Calculations on Cs2Rb3AgSb2 [R-3m] with HSE06 yield a calculated smallest direct gap of 1.73 eV and a calculated band gap in the presence of spin-orbit coupling of 1.45 eV.

With HSE06, we obtain for SmOCl [R-3m] (remark: 4f levels left out) a calculated smallest direct gap of 5.89 eV.

With HSE06, we obtain for Sr2AuH3 [P-3m1] a calculated smallest direct gap of 2.81 eV, a ρ of 5.62 g/cm3 and a decomposition energy (negative if stable) of 112 meV atom⁻¹.

With HSE06, we obtain for GaSc2Se2F5 [I-4m2, no. 119] a calculated smallest direct gap of 2.41 eV.

Calculations on LiBS2 [I-42d] with HSE06 yield a calculated smallest direct gap of 3.38 eV.

Calculations on GeNH3Br2 [Cm, no. 8] with r2SCAN+rVV10 yield a calculated smallest direct gap of 3.39 eV.

With HSE06, we obtain for Mo2CF2 [P-3m1] a calculated smallest direct gap of 0.91 eV.

Calculations on LiMoN2H3 [P-6m2] with HSE06 yield a calculated smallest direct gap of 2.38 eV.

Calculations on FeLiO2 [Fd-3m, no. 227] with HSE06 yield a calculated smallest direct gap of 2.81 eV and a ρ of 4.34 g/cm3. Experimentally, FeLiO2 (cubic, Fm-3m) has a density of 4.368 g/cm³ (single crystal).

Calculations on Li2SnO2 [P21/m] with HSE06 yield a calculated smallest direct gap of 2.79 eV.

With r2SCAN+rVV10, we obtain for InRbS2 [I4/mcm, no. 140] a calculated smallest direct gap of 2.70 eV.

Calculations on YTeBr [P21/m, no. 11] with HSE06 yield a calculated smallest direct gap of 2.32 eV.

With HSE06, we obtain for PON [Ima2, no. 46] a calculated smallest direct gap of 7.44 eV and a ρ of 2.53 g/cm3.

Calculations on Na3TeF [Pm-3m] with HSE06+D3 yield a calculated smallest direct gap of 3.89 eV, a ρ of 3.79 g/cm3 and a decomposition energy (negative if stable) of -39 meV atom⁻¹.

With HSE06, we obtain for ZnCN2 [I-42d] a calculated smallest direct gap of 5.24 eV, a ρ of 3.26 g/cm3 and a decomposition energy (negative if stable) of -85 meV atom⁻¹.

Calculations on ScLiCl4 [P2/m, no. 10] with HSE06 yield a calculated smallest direct gap of 4.52 eV.

Calculations on NbScPb2O6 [R3m, no. 160] with HSE06 yield a calculated smallest direct gap of 4.05 eV. In experiments on NbScPb2O6 (alloy, Pm-3m), the band gap is 3.2 eV (optical absorption edge).

Calculations on TiAu2BaS4 [I222, no. 23] with HSE06 yield a calculated smallest direct gap of 1.52 eV.

Calculations on Zr3LiPO5 [P3m1, no. 156] with HSE06 yield a calculated smallest direct gap of 1.52 eV, a ρ of 5.11 g/cm3 and a decomposition energy (negative if stable) of 178 meV atom⁻¹.

Calculations on cubic double perovskite BiBa2SbO6 with HSE06 yield a calculated smallest direct gap of 4.06 eV, a ρ of 7.42 g/cm3 and a decomposition energy (negative if stable) of 9 meV atom⁻¹.

Calculations on BaB2O3F2 [P31m, no. 157] with r²SCAN yield a calculated smallest direct gap of 7.84 eV.

Calculations on Sn4Al2O7 [P-3m1, no. 164] with r²SCAN yield a calculated smallest direct gap of 2.58 eV.

With HSE06, we obtain for GeB2O5 [P3221] a calculated smallest direct gap of 7.17 eV.

With HSE06, we obtain for PbTeO4 [C2/c] a calculated smallest direct gap of 3.30 eV, a ρ of 8.17 g/cm3 and a decomposition energy (negative if stable) of -45 meV atom⁻¹.

Calculations on Sn4Ca3Te7 [R-3m, no. 166] with r2SCAN+rVV10 yield a calculated smallest direct gap of 0.93 eV.

With HSE06, we obtain for CaBaNCl [R3m, no. 160] a calculated smallest direct gap of 2.73 eV.

Calculations on Zn2TlSbTe4 [P-3m1, no. 164] with HSE06 yield a calculated smallest direct gap of 1.27 eV and a calculated band gap in the presence of spin-orbit coupling of 0.83 eV.

With HSE06, we obtain for BiO(NO3) [Aem2] a calculated smallest direct gap of 4.32 eV.

Calculations on wulfenite (MoPbO4) with HSE06 yield a calculated smallest direct gap of 4.12 eV, a ρ of 6.70 g/cm3 and a decomposition energy (negative if stable) of -75 meV atom⁻¹. Experiment gives it a density of 6.8 g/cm³ (wulfenite, given as specific gravity).

Calculations on BiOHS [P21, no. 4] with HSE06 yield a calculated smallest direct gap of 2.42 eV.

With HSE06, we obtain for CdAc2O4 [I4/mmm, no. 139] a calculated smallest direct gap of 2.43 eV.

With HSE06, we obtain for NbRbBr6 [F-43m, no. 216] a calculated smallest direct gap of 2.23 eV.